Calculated properties

- tetragonal NbZrO4 (space group #115), (100) in-plane biaxial strain of +0.5%: DFT (PBE) mean atomic volume 11.2 Å³ per atom
- Bi2BrICl4, sheet, +0.5% biaxial strain in its plane: DFT (PBEsol) average nearest-neighbor distance 2.769 angstrom, thickness d from the bottommost to the topmost atom 3.613 angstrom, shortest Bi–neighbor distance in the first coordination shell 2.697 angstrom, maximum distance from Bi to its first-shell neighbors 3.062 angstrom
- hexagonal BaAlSn (space group #187): vdW-DF2 mean atomic volume 35.6 Å³ per atom
- InSe, nanosheet, under an in-plane biaxial strain of +0.75%: DFT (PBE) ionisation energy 5.91 eV
- tetragonal EuPdRuAs2 (space group #129): WC (remark: doubtful) density of electronic states g(E) within roughly 0.2 eV on either side of the Fermi level 0.761 states/eV per atom, spin polarization near EF 53.92 %
- triclinic ordered Mg0.75Cd0.25Ge0.5Si0.5N2 (space group #1): DFT (r2SCAN) mean atomic volume 11.5 Å³ per atom
- rhombohedral AuGaTe2 (space group #166): DFT (PBE) ΔHf -0.12 eV per atom
- tetragonal La2TiScO6 (space group #123): SevenNet-0 (machine-learned potential) polycrystalline shear modulus in the Voigt-Reuss-Hill approximation 52.64 GPa, Young's modulus (Voigt–Reuss–Hill average) 141.9 GPa, C11 226.1 GPa, C12 133.2 GPa, C13 108.1 GPa, C33 247.4 GPa
- MgAg2 (space group Fd-3m): DFT (PBEsol) B0 85 GPa
- cubic AlSb (space group #216): DFT (r2SCAN) (remark: without LO-TO splitting) highest-frequency Γ mode without LO–TO splitting 316 cm⁻¹ [experimental value: highest zone-centre phonon = 319 cm⁻¹ (infrared reststrahlen reflectivity)]
- monoclinic ordered SnPtS3.5Se0.5 (space group #8): HSE06@PBE computed bandgap 1.57 eV
- tetragonal Cu2MnHfS4 (space group #121): DFT (PBEsol) (remark: not the ground state) total magnetic moment per atom 0.62 μ_B/atom
- WNi (space group P4/mmm), +1.6% biaxial strain in the (001) plane: CHGNet 0.3.0 (machine-learned potential) (remark: without LO-TO splitting) highest-frequency Γ mode without LO–TO splitting 217 cm⁻¹
- AgAl (space group P-6m2), +1.6% biaxial strain in the (0001) plane, other dimensions held: WC density of electronic states g(E) within roughly 0.2 eV on either side of the Fermi level 0.251 states/eV per atom, average Fermi velocity 9.690 10⁵ m/s
- orthorhombic Mg7PbSe6Te2 (space group #38), uniaxial strain ∥ [001]: +2.4%, transverse dimensions constant: PET-MAD-S 1.6 (machine-learned potential) strain energy Es 2.928 meV atom⁻¹, uniaxial stress (+ tensile, − compressive) 1.293 GPa
- monoclinic ordered PtGe0.25Si0.75 (space group #6), -1% strain applied along the [010] axis: DFT (PBEsol) maximum distance from Ge to its first-shell neighbors 2.900 angstrom, mean lateral strain ε_lat 0.392 %